First-principles data

formula	space group	case	functional	volume [Å³ per atom]	experiment
Bi$_2$Se$_2$ICl	P3m1, no. 156	-	r²SCAN+D3(BJ)	32.2	-
1T-ZrS2	P-3m1	-	r²SCAN+D3(BJ)	22.7	-
AuS2I	C2221	-	r²SCAN+D3(BJ)	28.7	-
Ag$_4$Zn$_2$SnSiO$_8$	P1, no. 1	-	MACE-MPA-0 (machine-learned potential)	14.5	-
C$_{11}$H$_8$BrN$_3$O	P$\bar{1}$, no. 2	-	rVV10	10.4	volume 10.93 Å³/atom (173 K, diffraction)
Au$_6$InSn	Cmmm, no. 65	-	DFT (PBEsol)	18.7	-
ZrTe$_5$	Cmcm, no. 63	-1.5% [001] uniaxial strain	PET-MAD-S 1.6+D3(BJ) (machine-learned potential)	33.0	-
WMo	Cmm2, no. 35	+3% equibiaxial strain in (001)	DFT (PBEsol)	16.0	-
blue gold (AuIn$_2$)	-	-	HISS+SOC	23.1	volume 22.91 Å³/atom (diffraction)
NbRu$_2$Pt	P4/mmm, no. 123	-	PET-OMat-S (machine-learned potential)	15.1	-
Al8P5Sb3	Amm2	-	PET-OMat-S (machine-learned potential)	24.0	-
RhGe2	Fm-3m	-	PET-MAD-S 1.6 (machine-learned potential)	16.9	-